Simulation summary

| crystal | space group | case | functional | remark | result | lab value |
|---|---|---|---|---|---|---|
| MoSSe | C2/m | -2% biaxial strain parallel to (100) | PBE+D3(BJ) | - | calculated E_g^dir 1.206 eV | - |
| ordered Ge0.5Sn2.5N4 | I-4 | - | LDA | - | crystal density 6.717 g cm⁻³; average nearest-neighbour interatomic distance 1.962 angstrom; cell length a 7.327 angstrom; c 7.167 angstrom; mean distance between the tin site and the 4 closest atoms 2.036 angstrom | - |
| ordered Hf0.5Ti0.5O2 | Pmn2_1 | +2.25% biaxial (001) strain at constant perpendicular cell length | GGA-PBE | - | ΔE vs. the undeformed cell 15.25 meV per atom; direction-averaged in-plane stress σ_ip (positive for tension) 5.409 GPa | - |
| Mo4SSe3Te4 | P3m1 | -0.8% biaxial strain in the (0001) plane | LDA | - | volume 21.5 Å³/atom | - |
| O4TaTi | I-4m2 | - | revPBE | - | calculated band gap E_g 0.00 eV | - |
| K2NbO6Sb | Fm-3m | - | MACE-MPA-0 (machine-learned potential) | - | polycrystalline P-wave velocity 7.724 km s⁻¹; shear sound speed (polycrystalline) 4.698 km s⁻¹; Debye temperature from elastic constants 655.4 K | - |
| MnCl2 | C2/m | +2% uniaxial strain along [100], other dimensions held | rev-vdW-DF2 | - | magnetic moment per atom 0.00 μB per atom | - |
| ordered Cd0.2Mg0.8S0.2Se0.8 | Imm2 | - | GGA-PBE | - | volume 26.7 Å³/atom | - |
| ordered Nb2Sb0.5As0.5Bi | Pc | - | PET-OMat-S (machine-learned potential) | - | B_0 122 GPa | - |
| Al2NiRu | P4/mmm | -0.8% uniaxial strain parallel to [001] | RPBE | - | lowest ω_opt(Γ) (< 0 if imaginary) 155.2 cm-1 | - |
| Pb2ZrTiO6 | Pmm2 | - | GGA-PBEsol | - | volume 13.5 Å³/atom | - |
| CsCl-type AlCo | - | - | GGA-PBEsol | - | B_0 195 GPa | bulk modulus 162 GPa |
| BaSrFeBiO6 | F-43m | - | RPBE | not the ground state | largest local magnetic moment (spin contribution) 2.539 μB | - |
| Li2Na2OSe | R3m | pressure: 3 GPa | PBE+D3(BJ) | - | calculated E_g^dir 1.829 eV | - |
| AlAsBiP | P3m1 | - | GGA-PBEsol | - | E_form -0.02 eV/atom | - |
| ordered Hf0.5Zr0.5C | P4/mmm | -3% uniaxial strain parallel to [100] | GGA-PBE | without LO-TO splitting | highest-frequency Γ mode without LO–TO splitting 549 cm-1 | - |
| CsCu4Se3 | P4/mmm | - | LDA | - | E_form -0.38 eV/atom | - |
| beta-N4Si3 | P6_3/m | at 4 GPa, starting from the P63/m structure | GGA-PBEsol | - | crystal density 3.227 g cm⁻³; average nearest-neighbour interatomic distance 1.728 angstrom; shortest interatomic distance involving Si 1.725 angstrom | N4Si3 (β, P63/m) at ambient pressure: density 3200 kg/m³ |
| CO6Si2 | C2 | - | HSE06@PBE | - | calculated band gap E_g 8.24 eV | - |
| GaO3Sc | R3c | pressure: 10 GPa | PBE0 | - | calculated band gap E_g 6.65 eV | - |
| GaAlPSb | Pm | on the lattice of GaAlAsSb | GGA-PBE | doubtful: the gap is so narrow that the bands may be crossed or inverted | calculated E_g^dir 0.019 eV | - |
| ordered Sn0.3125Ge0.0625Si0.625 | P2 | +2% biaxial (100) strain at constant perpendicular cell length | LDA | - | ΔE vs. the undeformed cell 9.570 meV per atom; direction-averaged in-plane stress σ_ip (positive for tension) 3.042 GPa | - |
| ordered Mo0.4W0.6 | C2/m | - | GGA-PBEsol | - | volume 15.6 Å³/atom | - |
| CuAuBrI | Pmm2 | - | GGA-PBEsol | - | volume 27.0 Å³/atom | - |